First-principles data

At the r²SCAN-L level, Sr2Y2AgAuSe6 (Amm2) shows a V/N of 25.6 A^3/atom.
At the HISS+SOC level, Ca4LaY3Zn4 (Cm) shows a V/N of 29.8 A^3/atom.
At the PBEsol level, tetragonal LaMo2C2 (I4/mmm, #139) shows a V/N of 14.9 A^3/atom.
According to PET-OMat-S (machine-learned potential), tetragonal LuSi2 (lutetium disilicide) (I4_1/amd, #141) has a V/N of 18.5 A^3/atom. In experiments on LuSi2 (P6/mmm), the volume is 16.44 Å³/atom (diffraction).
At the GAM level, rhombohedral ordered Cd0.8Mg0.2Te (R-3m, #166) shows a V/N of 31.1 A^3/atom.
At the PBEsol level, monoclinic ordered GaAs0.5Sb0.5 (Cm, #8) (uniaxial strain ε = -1.5% along [100]) shows a V/N of 25.3 A^3/atom.
According to PBEsol, orthorhombic ordered Mg0.5Zn0.5Se (Pmma, #51) has a V/N of 22.2 A^3/atom.
At the PBEsol level, orthorhombic AuCuSn (Imm2, #44) shows a V/N of 18.7 A^3/atom.
According to OFR2, tetragonal BaPt2As (I-42d, #122) (uniaxial strain ε = -2% along [110]) has a V/N of 27.0 A^3/atom.
According to rev-vdW-DF2, rhombohedral As4Se3 (tetraarsenic triselenide) (R-3m, #166) (uniaxial strain ε = +1.5% along [1-100]) has a V/N of 22.8 A^3/atom.
At the PET-MAD-S 1.6 (machine-learned potential) level, K3Ag3As2 (R-3m) shows a V/N of 27.7 A^3/atom. Measurements on it find a volume of 27.64 Å³/atom (diffraction).
At the WC level, trigonal MgYAlPb2 (P3m1, #156) shows a V/N of 26.8 A^3/atom.
According to PBEsol, rhombohedral KMg4P3 (R-3m, #166) has a V/N of 22.9 A^3/atom.
At the HISS level, tetragonal InCuHgSiS4 (I-4, #82) shows a V/N of 22.4 A^3/atom.
According to PBEsol, ZrTiAs (I4/mmm) (at 5 GPa) has a V/N of 16.7 A^3/atom.
According to LDA, hexagonal SrZnAg (P-6m2, #187) has a V/N of 23.6 A^3/atom.
At the PET-OMAD-S (machine-learned potential) level, rhombohedral BaAuZnIn (R3m, #160) shows a V/N of 26.9 A^3/atom.
According to PBEsol, rhombohedral ZrCoSi2 (R-3m, #166) has a V/N of 14.2 A^3/atom.
According to r²SCAN+SOC, HgBiSbF8 (Cm) has a V/N of 16.1 A^3/atom.
According to HSE03, tetragonal FeCu2Sn4 (I4/mmm, #139) has a V/N of 18.9 A^3/atom.
According to PET-OMat-S (machine-learned potential), cubic CaZrRhAl (F-43m, #216) has a V/N of 18.6 A^3/atom.
At the PET-OMat-S (machine-learned potential) level, Al4AsSb3 (Amm2) (at 1 GPa) shows a V/N of 28.0 A^3/atom.
According to r²SCAN+rVV10, Ag2MnSnS4 (I-42m) has a V/N of 19.9 A^3/atom.
According to GFN1-xTB (tight binding), SnSi3Ge6 (Cm) (at 2 GPa) has a V/N of 23.7 A^3/atom.
According to PBEsol, Ti2Cd (I4/mmm) has a V/N of 17.6 A^3/atom. Experiment gives it a volume of 18.36 Å³/atom (diffraction).
According to HSE06, tetragonal YScIn6 (P4/mmm, #123) has a V/N of 24.1 A^3/atom.
According to PBEsol, La4Cu3Ge (Pmm2) (+0.8% biaxial strain in the (001) plane) has a V/N of 24.2 A^3/atom.
According to r²SCAN+D3(BJ), trigonal Ag2ThBr6 (P-31m, #162) has a V/N of 30.6 A^3/atom.
At the HSE06 level, triclinic InFeCl6 (P-1, #2) shows a V/N of 23.5 A^3/atom.
According to WC, chalcopyrite cadmium silicon diphosphide has a V/N of 20.9 A^3/atom.
At the SCAN+rVV10 level, B19 TiPt (Pmma, #51) (+1% biaxial strain parallel to (001)) shows a V/N of 15.1 A^3/atom. Measurements on unstrained TiPt (Pm-3m) find a volume of 16.26 Å³/atom (diffraction).
According to MS2, tetragonal MoTiAl2 (P4/mmm, #123) has a V/N of 15.4 A^3/atom.